Computed values

Formula & Space group & Case & Functional & Remark & Result & experiment \\
\hline
W$_4$NiP$_5$ & #194 & - & r2SCAN, with independent particles & - & film's extinction coefficient k at 365 nm 2.20; film's refractive index n at 365 nm 3.20 & - \\
HfCdAl$_{38}$Sb$_{40}$ & #111 & - & r2SCAN+rVV10 & the magnetic order is undecided & largest atomic moment 0.28 μB; magnetisation 0.00 T; size of the spin polarisation at Fermi level 30 %; lead of parallel spins over the best other order 1.3 meV per magnetic atom & - \\
YCo$_4$Sn$_3$Sb$_9$ & #146 & - & r2SCAN+rVV10 & - & magnetic moment 0.00 μB/atom & - \\
hexagonal ReB2 & P63/mmc & (20-21) surface & r²SCAN & - & surface energy 3.71 J/m2 & - \\
Sr(VO)$_2$(PO$_4$)$_2$ & #43 & - & r2SCAN+U & the magnetic order is undecided & largest atomic moment 0.75 μB; magnetisation 0.14 T; lead of parallel spins over the best other order 0.0 meV per magnetic atom & ordered moment = 0.9 μB (powder, for V, 1.8 K, saturation magnetization per V) \\
AcCrO3 & Pm-3m & - & r²SCAN & - & largest atomic moment 2.32 μB; magnetisation 0.00 T; lead of parallel spins over the best other order -134.6 meV per magnetic atom & - \\
CuFeSe$_2$ (copper iron diselenide) & #115 & - & HSEsol & - & magnetic moment 0.00 μB/atom & - \\
ScGeSbTe$_4$ & #62 & - & AMSET without the carriers' screening of phonons (r2SCAN's bands fitted to HSE06's, with spin-orbit coupling) & - & share of polar phonons in the pure crystal's scattering of holes at 900 K 91 %; ratio of the best axis's peak power factor with holes at 900 K by AMSET to the worst axis's at that doping 39.5; peak power factor with holes at 900 K by AMSET along the best axis 13.8 μW/(cm K²); conductivity with 10¹⁹ holes per cm³ at 900 K by AMSET 11 S/cm; mobility with 10¹⁹ holes per cm³ at 900 K by AMSET 5 cm²/(V s) & - \\
Ac$_2$O$_3$ (actinium(III) oxide) & #12 & - & PBEsol & - & shear modulus 39 GPa; Young's modulus 104 GPa & - \\
LiY$_2$S$_3$ & #12 & - & r²SCAN & - & formation energy -2.18 eV/atom & - \\
ordered SnSe$_{0.5}$S$_{0.5}$ & #26 & - & HSE06 & - & calculated least direct gap 1.54 eV; density 5.42 g/cm³; energy above competing phases 5 meV/atom & - \\
Ag$_3$SnGe$_3$SiP$_6$ & #23 & - & r2SCAN+rVV10 & - & formation energy -0.06 eV/atom & - \\